First-principles data

quartz (silica) [P3$_2$21, no. 154], -3% biaxial strain in the (0001) plane
functional: PBEsol+D3(BJ)
volume: 11.7 Å³/atom
lab value: unstrained SiO2 (P3121): volume = 12.56 Å³/atom (diffraction)

GaAlAs$_2$ [Cm, no. 8], R3m order
functional: GGA-PBE
volume: 23.6 Å³/atom

BaSc2Zr [P-6m2]
functional: GGA-PBEsol
volume: 27.9 Å³/atom

K$_5$NBr$_2$ [P4/mmm, no. 123]
functional: GGA-PBE
volume: 34.7 Å³/atom

TiWO$_4$ [I-4m2, no. 119]
functional: GGA-PBEsol
volume: 10.8 Å³/atom

NbTi$_3$O$_8$ [C2/m, no. 12], +0.75% biaxial strain in the (001) plane
functional: PET-OMat-S (machine-learned potential)
volume: 11.2 Å³/atom

L10 AuAg [P4/mmm, no. 123], +3% uniaxial strain along [100]
functional: EAM (force field)
volume: 16.9 Å³/atom

2H-tungsten diselenide, +1.6% biaxial strain in the (0001) plane
functional: DFT-LDA
volume: 19.9 Å³/atom
lab value: unstrained WSe2 (P63/mmc): volume = 20.15 Å³/atom (diffraction)

LaLiH$_2$F$_2$ [R3m, no. 160]
functional: PBE+D3(BJ)
volume: 12.0 Å³/atom

Fe$_2$AuGa [P4/mmm, no. 123]
functional: GGA-PBEsol
volume: 13.6 Å³/atom

Fe$_3$Co$_2$Pd$_5$ [C2/m, no. 12]
functional: GGA-PBE
volume: 13.6 Å³/atom

TiTaN$_2$ [P4/mmm, no. 123], +2% biaxial strain in the (001) plane
functional: PET-OMat-S (machine-learned potential)
volume: 10.6 Å³/atom

gray antimony (Sb)
functional: GGA-PBE
volume: 32.4 Å³/atom
lab value: volume = 30.14 Å³/atom (diffraction)

Ba$_3$HfTi$_2$O$_9$ [Pmm2, no. 25]
functional: SevenNet-0+D3(BJ) (machine-learned potential)
volume: 13.7 Å³/atom

In$_6$AlAs$_4$Sb$_3$ [Imm2, no. 44], +1% biaxial strain in the (001) plane
functional: PBE+D3(BJ)
volume: 30.9 Å³/atom

PbHgSe$_2$ [R-3m, no. 166], at 1 GPa
functional: r2SCAN meta-GGA
volume: 26.0 Å³/atom

InPb [Pm-3m, no. 221]
functional: GGA-PBEsol
volume: 27.8 Å³/atom

Co$_3$NiSi$_8$ [Cmmm, no. 65], -3% biaxial strain in the (001) plane
functional: GGA-PBEsol
volume: 12.1 Å³/atom

CdCo$_3$O$_4$ [P3m1, no. 156]
functional: GGA-PBE
volume: 12.9 Å³/atom

NaAu$_2$ [Fd-3m, no. 227]
functional: r2SCAN meta-GGA
volume: 20.5 Å³/atom
lab value: volume = 20.16 Å³/atom (diffraction)

SnZr$_2$CGe$_2$ [P3m1, no. 156]
functional: GGA-PBEsol
volume: 22.6 Å³/atom

Ti$_4$Ir$_7$Co [C2/m, no. 12], at 2.5 GPa
functional: MACE-MPA-0 (machine-learned potential)
volume: 15.3 Å³/atom

ZnCd3O4 [P-43m]
functional: PBEsol+D3
volume: 15.0 Å³/atom

BST50 [P4/mmm, no. 123], +1% uniaxial strain along [001]
functional: r2SCAN+D3(BJ)
volume: 12.3 Å³/atom

nickel [Fm-3m, no. 225], spins alternating (111) planes
functional: GGA-PBE
volume: 10.8 Å³/atom
lab value: Ni (Fm-3m): volume = 10.94 Å³/atom (293 K, diffraction)

spinel MgGa2O4 [Fd-3m], +1% biaxial strain in the (001) plane
functional: GGA-PBE
volume: 10.9 Å³/atom

Cu2AlInTe4 [I-4]
functional: PET-OMat-S (machine-learned potential)
volume: 29.5 Å³/atom

cubic perovskite calcium zirconate
functional: r2SCAN meta-GGA
volume: 13.9 Å³/atom
lab value: volume = 12.99 Å³/atom (diffraction)

HfZr$_2$TiO$_8$ [I-4, no. 82]
functional: PET-OMat-S (machine-learned potential)
volume: 11.2 Å³/atom

Tl$_2$Pb$_2$CuO$_6$ [I4/mmm, no. 139]
functional: r2SCAN meta-GGA
volume: 14.9 Å³/atom

CsCl-type TiRu
functional: GGA-PBE
volume: 14.6 Å³/atom
lab value: volume = 14.47 Å³/atom (diffraction)

Sr$_2$SnTiO$_6$ [P4/mmm, no. 123]
functional: MACE-MPA-0 (machine-learned potential)
volume: 13.0 Å³/atom